CePd3Ga8 (R-3m): theory against experiment

Volume: calculated: r²SCAN 16.86 Å³/atom | expt.: 17.00 Å³/atom (293 K, diffraction)